[PBEsol] Ga1 In1 N4 Y2 (R3m), +2.4% uniaxial strain parallel to [11-20]: atomic volume = 15.7 Å³ per atom
[PBEsol] Au1 Ga1 La1 Zn2 (I-4m2): atomic volume = 19.5 Å³ per atom
[r²SCAN] NbMo4Si (Amm2), -1% uniaxial strain along [001]: atomic volume = 15.4 Å³ per atom
[r²SCAN] Al1 N4 Sc3 (Pm-3m), biaxially strained by +1.5% in the (001) plane: atomic volume = 11.0 Å³ per atom
[MACE-MPA-0 (machine-learned potential)] Ag1 Au1 Ni1 Sr1 (R3m): atomic volume = 23.3 Å³ per atom
[r²SCAN] Sc3CoAl3Si2 (P-62m): atomic volume = 16.4 Å³ per atom
[LDA] Co1 Cu1 Sn1 Ti1 (F-43m): atomic volume = 13.5 Å³ per atom
[HSE06] Ag2 As2 Ba1 Sr1 (P-3m1): atomic volume = 26.5 Å³ per atom
[SevenNet-0 (machine-learned potential)] Al3BP4 (Pmm2): atomic volume = 18.3 Å³ per atom
[HSE06] Cd5 S3 Te2 (I-4m2), -1.5% uniaxial strain parallel to [001]: atomic volume = 29.0 Å³ per atom
[PET-MAD-S 1.6 (machine-learned potential)] Mg3 Se2 Te3 Zn2 (R3m): atomic volume = 28.8 Å³ per atom
[LDA] RhNiP (F-43m): atomic volume = 12.4 Å³ per atom
[PET-OMat-S (machine-learned potential)] NiCu2Ag (P2/m): atomic volume = 13.0 Å³ per atom
[PBEsol] Al1 As2 Ga1 (P2/m): atomic volume = 23.4 Å³ per atom
[r2SCAN50] pyrite-type CdO2: atomic volume = 12.0 Å³ per atom
[PBEsol] Mo1 O6 Ra2 Y1 (Fm-3m), biaxially strained by -0.75% in the (001) plane: atomic volume = 14.7 Å³ per atom
[MACE-MPA-0 (machine-learned potential)] S3 Se1 Sn2 (R-3m), biaxially strained by -1.2% in the (0001) plane: atomic volume = 24.3 Å³ per atom
[r2SCAN-L] Hf2 Ir1 Mn1 (Fm-3m): atomic volume = 16.5 Å³ per atom
[r²SCAN] Cl3 Cs1 Pb1 (I4/mcm): atomic volume = 35.5 Å³ per atom; vs experiment: Cl3 Cs1 Pb1 (Pm-3m): volume = 35.22 Å³/atom (diffraction)
[r²SCAN] zinc-blende MnN (F-43m): atomic volume = 9.4 Å³ per atom
[PBEsol] Ge1 Si1 Zr2 (Pmn21): atomic volume = 17.8 Å³ per atom
[r²SCAN] Al2 W1 (Cmcm): atomic volume = 15.0 Å³ per atom
[LDA] Mo1 Sn1 Te4 (P-6m2): atomic volume = 26.1 Å³ per atom
[rVV10] beta-GaS (P63/mmc), +2% uniaxial strain parallel to [11-20]: atomic volume = 22.5 Å³ per atom; vs experiment: unstrained GaS (P63/mmc): volume = 21.57 Å³/atom (diffraction)